First-principles data

hexagonal ZrMoS4 (#187), neutral S vacancy (V_{S}) (next to 3 Zr), cell size N_atoms = 24 / PBE+D3(BJ) / mean outward shift of the defect site's first shell of neighbours: 0.160 Å / largest shift of a host atom: 0.350 Å
(111) face-centered cubic copper surface, slab thickness = 16.8 Å / PBE+D3 / density of states within about 0.2 eV of the Fermi level: 0.310 states/eV per atom
monoclinic In2BrI (#12) / DFT-PBEsol / density: 5.556 g/cm³ / mean distance to the nearest neighbour: 3.102 Å / lattice constant a: 15.34 Å / lattice constant b: 4.595 Å / lattice constant c: 9.207 Å / β of the conventional cell: 126.5 °
trigonal TaWC (#156) / DFT-PBEsol / lattice constant a: 3.075 Å / lattice constant c: 4.743 Å / density: 16.11 g/cm³ / mean distance to the nearest neighbour: 2.135 Å / shortest distance between two atoms: 2.120 Å
orthorhombic ZrTiN2 (#65) / WC / density of states within about 0.4 eV of the Fermi level: 0.394 states/eV per atom
In3PSb2 (P3m1) / DFT-PBEsol / lattice constant a: 4.459 Å / lattice constant c: 10.96 Å / density: 5.447 g/cm³ / mean distance to the nearest neighbour: 2.682 Å / shortest distance between two atoms: 2.550 Å
rhombohedral dititanium carbide (Ti2C) (#166), (11-20) slab, slab thickness = 7.7 Å / DFT-PBE / work function: 3.12 eV
Ti3W (Fm-3m) / MACE-MPA-0 (machine-learned potential) / volume: 16.3 Å³/atom
rhombohedral sodium ferrite (NaFeO2) (#166) / DFT-r2SCAN / net magnetic moment: 1.25 μB/atom
orthorhombic WMoS4 (#59), 2D sheet, 1 monolayer / HSE06@PBE / electron affinity: 3.62 eV
(001) rutile titania surface, slab thickness = 5.8 Å / DFT-PBEsol / ionization energy: 6.79 eV; vs lab value: ionisation energy = 7.57 eV (single crystal, (001) face, UPS work function plus XPS valence-band edge)
(010) MoPt2-type VPt2 surface, slab thickness = 9.6 Å / DFT-PBEsol (remark: doubtful: it includes the strain energy of another functional's geometry) / surface energy: 3.09 J/m2